Computed values

Task: estimate the r2SCAN result for C6H10O5 (space group C2).
Answer: r²SCAN bandgap excluding SOC 4.68 eV

Q: What does r2SCAN give for CsCu2H3 (space group Cmcm)?
A: The r²SCAN bandgap excluding SOC is 1.82 eV.

Task: estimate the r2SCAN result for K4CuAgSb2 (space group C2/m).
Answer: r²SCAN bandgap excluding SOC 1.37 eV

Q: What does r2SCAN give for SrUO2(SeO3)2 (space group P-1)?
A: The r²SCAN bandgap excluding SOC is 2.23 eV.

Task: estimate the r2SCAN result for monoclinic K2TeBr6 (space group P21/c).
Answer: r²SCAN bandgap excluding SOC 2.34 eV
Measurements on it find an optical gap of 2.17 eV (optical).

Q: What does r2SCAN give for RbBi(SO4)2 (space group R-3)?
A: The r²SCAN bandgap excluding SOC is 5.08 eV.

Task: estimate the r2SCAN result for SrLaTa2O3N3 (space group P1).
Answer: r²SCAN bandgap excluding SOC 1.42 eV

Task: estimate the r2SCAN result for Ba2BiI (space group R-3m).
Answer: r²SCAN bandgap excluding SOC 1.11 eV